Calculated properties

Within DFT (PBEsol), Lu on the Sc site in AuScBa (No. 129) (1 in 8) is found to have an electronic density of states near the Fermi level (within about 0.4 eV) of 1.236 states/eV per atom.
As on the Te site in SnZnCu2Se3Te (No. 8) (1 in 4) was studied in DFT (PBEsol), where its energy of substitution equals 0.50 eV.
As substituting for S (site 1 of 5) in CdZn5S5Se (Cm) (1 in 15) was studied in MACE-MPA-0 (machine-learned potential), where its energy of substitution equals 1.77 eV.
Within PBEsol+SOC, Ge on the B site (site 1 of 2) in ZnB4O7 (No. 63) (1 in 16) is found to have a total spin magnetic moment of the cell of 1 Bohr magnetons, a max. atomic spin moment ms of 0.352 Bohr magnetons and a largest orbital moment magnitude on any atom of 0.000 Bohr magnetons.
Within HSEsol, ZnHg2S3 (No. 36) is found to have a CBM effective mass of 0.10 m₀.
A neutral vacancy on the Al sublattice in AlPt2CaGe (No. 129) (30-atom cell) was studied in DFT (r2SCAN), where its average outward displacement of the defect's nearest neighbors equals 0.029 Å and its largest displacement of a host atom equals 0.051 Å.
A freestanding sheet of CrCu2S4 was studied in DFT (PBEsol), where its electron affinity equals 5.02 eV.
Within DFT (PBEsol), Cu on the Fe site (next to 4 Fe and 8 Ni) in Ni5Fe3 (No. 65) (1 in 12) is found to have an energy of substitution of 0.17 eV.
A neutral H interstitial in RuLa2BaO6 (No. 148) (40-atom cell) was studied in r2SCAN+D3(BJ)-ATM (remark: doubtful), where its calculated largest energy gap near the Fermi level equals 0.795 eV.
Within DFT (PBEsol), CoCu9Sb2 (No. 164) (remark: doubtful) is found to have an electronic density of states near the Fermi level (within about 0.4 eV) of 0.585 states/eV per atom and a ΔE_mix vs. Pm-3m Cu3Sb and Pm-3m Cu3Co of 41.82 meV/atom.
BaAg2GaGe (P4/nmm) was studied in DFT (PBEsol), where its electronic density of states near the Fermi level (within about 0.4 eV) equals 0.538 states/eV per atom.
the (001) TaHfGe surface (No. 129) (22.2 Å film) was studied in r2SCAN+SOC, where its electronic density of states near the Fermi level (within about 0.2 eV) equals 0.634 states/eV per atom.
Within hybrid DFT (HSE06), a neutral Pt vacancy (site 2 of 3) in Sr2CaPt7Si2 (C2/m) (36-atom cell, from the pure elements) (remark: doubtful: it includes the strain energy of another functional's geometry) is found to have a formation energy of 2.43 eV.
C substituting for O (5-fold site) in Cd2SnO4 (Pbam) (1 in 16) was studied in DFT-LDA (remark: doubtful: it includes the strain energy of another functional's geometry), where its energy of substitution equals 8.02 eV.
Within DFT (PBEsol), Cu2MoTi3 (No. 123) is found to have an electronic density of states near the Fermi level (within about 0.4 eV) of 1.097 states/eV per atom, an elastic tensor component C11 of 216.6 GPa, an elastic tensor component C12 of 137.3 GPa, an elastic tensor component C13 of 126.8 GPa, an elastic tensor component C33 of 170.9 GPa and an elastic tensor component C44 of 47.72 GPa.
ordered Hg0.5Zn0.5Se (No. 122) was studied in DFT (r2SCAN), where its unit-cell edge length a equals 5.947 Å and its c lattice constant equals 11.69 Å.
Sb on the P site in Sc6P2S3O (No. 2) (1 in 6) was studied in SOGGA11 (remark: doubtful: the average over energy may be far from the value at the Fermi level itself, and can even change the other way), where its electronic density of states near the Fermi level (within about 0.4 eV) equals 0.421 states/eV per atom.
Measurements on undoped Sr2GeSe4 (Ama2) find a band gap of 2.0 eV (optical). Within DFT-LDA, As on the Se site (3-fold site) in γ-Sr2GeSe4 (1 in 16) (remark: doubtful) is found to have a calculated largest energy gap near the Fermi level of 0.963 eV.
The (100) surface of HfTiS4 (P21) (17.4 Å film) was studied in HSE12, where its calculated VBM–CBM gap equals 1.56 eV.
FeMn2S4 (Cm) was studied in DFT-LDA, where its electronic density of states near the Fermi level (within about 0.4 eV) equals 0.874 states/eV per atom and its max. atomic spin moment ms equals 3.136 Bohr magnetons.
Within DFT (PBEsol), Ge substituting for Si in Sc2SiS (Cmcm) (1 in 8) is found to have an energy of substitution of 0.05 eV.
Ni2PdB (No. 63) was studied in HSE12+SOC (remark: doubtful: it relaxed to a cell whose proportions differ from the given one's by over 8%), where its electronic density of states near the Fermi level (within about 0.4 eV) equals 0.305 states/eV per atom.
A neutral vacancy on the Si sublattice (next to 4 Ge) in SnSi4CGe4 (No. 119) (50-atom cell, from the pure elements) was studied in DFT (PBEsol), where its formation energy equals -0.35 eV.
A neutral N vacancy (next to 5 Sc and 1 Y) in Y2Sc4InN7 (C2/m) (42-atom cell, from the pure elements) was studied in DFT (PBEsol), where its formation energy equals 3.47 eV.